beta-Y2Si2O7 [C2/m], (110) surface, 16.1 Å film; DFT (PBEsol); electron affinity 2.09 eV
NaBaSrO6Cl [F-43m], Mg substituting for Na, 1 in 4; DFT (PBEsol); lattice constant a 7.878 Å; mean distance from the doped site to its 6 nearest neighbours 2.123 Å; change in volume per atom -0.605 %
(112̄0) Sn₃CGe₂ surface [P3m1], slab thickness = 6.1 Å; r2SCAN meta-GGA (remark: doubtful); density of states within about 0.2 eV of the Fermi level 0.225 states/eV per atom
tetragonal YOCl; DFT (PBEsol); formation energy -3.34 eV per atom; vs experiment: formation enthalpy = -1005 kJ/mol (powder, 298 K, solution calorimetry in 4 N HCl)
(100) epsilon-Au₃In surface, slab thickness = 4.8 Å; DFT (PBE); work function 4.68 eV
WMoSe3Te [C2/m]; r2SCAN+D3(BJ); formation energy -0.55 eV per atom
GdInN₂ [R3̄m], neutral In-site vacancy, calculated in a cell of 28 atoms; DFT (PBE); mean outward shift of the defect site's first shell of neighbours 0.188 Å; largest shift of a host atom 0.190 Å
(110) Ta₂CuAl surface [Pmmm], slab thickness = 6.9 Å; PET-OMAD-S (machine-learned potential); surface energy 2.15 J/m²
AlBP2 [P-4m2]; SevenNet-l3i5 (machine-learned potential); shear modulus (Hill average) 58.54 GPa; Young's modulus (Hill average) 154.0 GPa; Poisson's ratio (Hill average) 0.315; longitudinal speed of sound in a polycrystal 8.826 km/s; transverse speed of sound in a polycrystal 4.584 km/s; elastic Debye temperature 621.2 K
(110) CoCuAl₂ surface [P4/mmm], slab thickness = 6.1 Å; DFT-LDA (remark: doubtful: it includes the strain energy of another functional's geometry); surface energy 2.10 J/m²
HfZrO4 [Pmmn], (010) surface, 5.4 Å film; LAK; ionization energy 4.97 eV
Zr3N2 [R-3c], (0001) surface, 7.8 Å film; DFT (PBEsol); surface energy 2.63 J/m²
(101̄0) FePd surface [P6₃/mmc], slab thickness = 9.3 Å; DFT (PBEsol); work function 4.90 eV
GeSb₂Te₄ [R3̄m]; DFT (PBE) (remark: doubtful); density of states within about 0.2 eV of the Fermi level 0.321 states/eV per atom
Hf₆O [P3̄1c], neutral interstitial H, 42-site supercell, μ_Hf at the Hf-rich limit; AM05 (remark: doubtful: it includes the strain energy of another functional's geometry); formation energy -0.45 eV
In2Al2Se3Te3 [Pm], sheet, 2 layers; PBE+D4 (remark: doubtful); work function 5.00 eV